{"formula": "SnZr3(001) surface", "sg": "Cmcm, no. 63", "case": "film thickness 5.1 Å", "xc": "DFT (PBEsol)", "calculated VBM–CBM gap [eV]": 0.00, "measured": "bulk SnZr3 (A15, Pm-3n): band gap = 0 eV (a metal, no gap)"}
{"formula": "ZnMg3Ge2O8", "sg": "R-3m, no. 166", "xc": "HSE06 hybrid DFT", "calculated VBM–CBM gap [eV]": 4.32}
{"formula": "HgP2(100) surface", "sg": "P4_32_12, no. 96", "case": "film thickness 7.9 Å", "xc": "HSEsol", "remark": "doubtful: the gap is so narrow that the bands may be crossed or inverted", "calculated VBM–CBM gap [eV]": 0.14}
{"formula": "FeNi3(11-20) surface", "sg": "R-3m, no. 166", "case": "film thickness 4.9 Å", "xc": "HSE06 hybrid DFT", "calculated VBM–CBM gap [eV]": 0.00}
{"formula": "ZrCuP2", "sg": "P4/nmm, no. 129", "xc": "BLYP", "calculated VBM–CBM gap [eV]": 0.00}
{"formula": "GaInTe2", "sg": "P3m1, no. 156", "case": "2D form, thickness of 2 layers", "xc": "r2SCAN+D3(BJ)", "calculated VBM–CBM gap [eV]": 1.17}
{"formula": "Mo4WSi3(101) surface", "sg": "I4/mcm, no. 140", "case": "film thickness 8.7 Å", "xc": "HSE06 hybrid DFT", "calculated VBM–CBM gap [eV]": 0.00}
{"formula": "Al2CuCo2(110) surface", "sg": "I4/mmm, no. 139", "case": "film thickness 8.0 Å", "xc": "rMS-RPBEl", "calculated VBM–CBM gap [eV]": 0.00}
{"formula": "Zn3MgSTe3", "sg": "Pm, no. 6", "xc": "DFT (PBEsol)", "calculated VBM–CBM gap [eV]": 0.53}
{"formula": "BaGe2", "sg": "P6/mmm, no. 191", "xc": "WC", "calculated VBM–CBM gap [eV]": 0.00, "measured": "BaGe2 (orthorhombic, Pnma): band gap = 1.0 eV"}
{"formula": "CaLiAs(001) surface", "sg": "Pnma, no. 62", "case": "film thickness 15.7 Å", "xc": "MS0", "calculated VBM–CBM gap [eV]": 1.07}
{"formula": "SrPd2ZnAl", "sg": "I-4m2", "case": "(100) surface, 4.2 Å film", "xc": "OFR2", "calculated VBM–CBM gap [eV]": 0.00}
{"formula": "Rh3Cr", "sg": "P6_3/mmc, no. 194", "xc": "DFT (PBEsol)", "calculated VBM–CBM gap [eV]": 0.00}
{"formula": "TlSe-type KInS2", "sg": "I4/mcm", "case": "(101) surface, 12.6 Å film", "xc": "HSE06 hybrid DFT", "calculated VBM–CBM gap [eV]": 3.20}
{"formula": "Ga3Sr2", "sg": "Fdd2, no. 43", "xc": "PBEsol+D3(BJ)", "calculated VBM–CBM gap [eV]": 0.00}
{"formula": "Zn3CdTe4(11-20) surface", "sg": "R3m, no. 160", "case": "film thickness 4.4 Å", "xc": "r2SCAN meta-GGA", "calculated VBM–CBM gap [eV]": 2.70}
{"formula": "Mn3P", "sg": "Cmcm", "case": "(001) surface, 8.6 Å film", "xc": "DFT-LDA", "remark": "not the ground state; doubtful", "calculated VBM–CBM gap [eV]": 0.00, "measured": "bulk Mn3P (I-4): band gap = 0 eV (a metal, no gap)"}
{"formula": "CrSi2", "sg": "Fddd, no. 70", "xc": "HSE06 hybrid DFT", "calculated VBM–CBM gap [eV]": 0.72, "measured": "CrSi2 (P6222): band gap = 0.36 eV (single crystal, indirect, optical)"}
{"formula": "NbZrHf2N4(11-20) surface", "sg": "R-3m, no. 166", "case": "film thickness 7.9 Å", "xc": "HSE06 hybrid DFT", "calculated VBM–CBM gap [eV]": 0.00}
{"formula": "Sr2SbBr", "sg": "I4_1/amd, no. 141", "xc": "HSE06 hybrid DFT", "calculated VBM–CBM gap [eV]": 1.66}
{"formula": "Al4Ni2IrRu(11-20) surface", "sg": "R-3m, no. 166", "case": "film thickness 10.4 Å", "xc": "r2SCAN+rVV10", "calculated VBM–CBM gap [eV]": 0.00}
{"formula": "PdRhBaSb2", "case": "film, in (100) orientation,, with a thickness of about 9 Å, orientation given in the ordered crystal's own axes", "xc": "DFT-LDA", "calculated VBM–CBM gap [eV]": 0.00}
{"formula": "In6Ir4Ba", "sg": "I-42m, no. 121", "xc": "HSE06 hybrid DFT", "calculated VBM–CBM gap [eV]": 0.00}
{"formula": "Ba2RhNi2", "sg": "R-3m", "case": "(11-20) surface, 6.3 Å film", "xc": "HSE06 hybrid DFT", "calculated VBM–CBM gap [eV]": 0.00}
{"formula": "SrHOI", "sg": "P63mc", "case": "(11-20) surface, 6.3 Å film", "xc": "r2SCAN+D4", "calculated VBM–CBM gap [eV]": 4.48}
{"formula": "UO2F2", "sg": "R-3m", "xc": "r2SCAN+D3(BJ)", "calculated VBM–CBM gap [eV]": 2.72}
{"formula": "ScFe4P2", "sg": "P42/mnm", "case": "(100) surface, 10.2 Å film", "xc": "r2SCAN meta-GGA", "calculated VBM–CBM gap [eV]": 0.00}
{"formula": "GaInAsSb(110) surface", "sg": "P222_1, no. 17", "case": "film thickness 8.6 Å", "xc": "HSE06 hybrid DFT", "calculated VBM–CBM gap [eV]": 1.48}
{"formula": "RhCoF6(11-20) surface", "sg": "R-3, no. 148", "case": "film thickness 12.4 Å", "xc": "HSE06 hybrid DFT", "calculated VBM–CBM gap [eV]": 1.19}
{"formula": "Ga2Co3V", "sg": "P4/mmm, no. 123", "xc": "HSE03", "calculated VBM–CBM gap [eV]": 0.00}
{"formula": "GaAgMgCaSe4", "sg": "I-4, no. 82", "xc": "HSE06 hybrid DFT", "calculated VBM–CBM gap [eV]": 2.41}
{"formula": "HfSe4", "sg": "P4/mcc, no. 124", "xc": "HISS", "calculated VBM–CBM gap [eV]": 0.00}